ScPb [Cmcm] | DFT-LDA | electronic DOS in a window of about ±0.2 eV centered on the Fermi energy 0.617 states/eV per atom | average v_F 4.272 10⁵ m/s
ZrSc7Sb4 [I-42m] | DFT (PBEsol) (remark: without LO-TO splitting) | top zone-centre optical mode 280 cm-1
ZrTi2N3 [P-6m2] | PET-OMAD-S (machine-learned potential) | ΔE_f -1.84 eV per atom
WTiSiGe₃ [Cm] | r2SCAN meta-GGA | electronic DOS in a window of about ±0.2 eV centered on the Fermi energy 0.310 states/eV per atom | direction-averaged Drude plasma frequency 4.868 eV | directionally averaged resistivity–mean free path product 14.99 10⁻¹⁶ Ω m²
CsNaSe [P6̄m2] | HSE06 hybrid DFT (remark: without LO-TO splitting) | top zone-centre optical mode 202 cm-1
B₂NP [P4̄m2], -1% biaxial strain in the (001) plane | DFT (PBEsol) | total energy per atom referenced to zero strain 2.851 meV per atom | direction-averaged in-plane stress σ_ip (positive for tension) -5.185 GPa
GaWCN [P3m1] | r2SCAN meta-GGA | theoretical density 9.503 g/cm³ | mean NN distance 1.993 Å | cell length a 3.143 Å | unit-cell parameter c 5.710 Å | average Ga-site bond length (4 nearest neighbors) 1.974 Å
Ag₃Si₂ [R3̄m], on the lattice of Cu3Si2 | HSE06 hybrid DFT | electronic DOS in a window of about ±0.2 eV centered on the Fermi energy 0.202 states/eV per atom
V3ZrS5Te3 [P3m1], on the lattice of Hf3ZrS5Te3 | r²SCAN+D3(BJ) | mean NN distance 2.547 Å | average V-site bond length (first coordination sphere) 2.424 Å
Pd₃Cu [I4/mmm] | r²SCAN+rVV10 | mean atomic volume 14.0 A^3/atom
LaHf₂In₃ [P4/mmm] | PET-OMat-S (machine-learned potential) (remark: without LO-TO splitting) | top zone-centre optical mode 151 cm-1
Sc₂AgZn [Cmcm] | r2SCAN meta-GGA | bulk resistivity at room temperature 34.0 μΩ·cm
LiO₈ [P1̄] | rVV10 | ΔE_f -0.44 eV per atom
indium(III) nitride (InN) [F4̄3m], +2.4% uniaxial strain along [111] | r2SCAN meta-GGA | mean atomic volume 15.9 A^3/atom; vs experimental value: unstrained InN (P63mc): volume = 15.39 Å³/atom (diffraction)
MgCdSe₂ [P2₁/m] | GW (G₀W₀@r²SCAN) | computed electronic band gap 2.11 eV
InAlTeS2 [Cm] | rVV10 (remark: doubtful: the gap is so narrow that the bands may be inverted) | electron effective mass m* 0.14 m0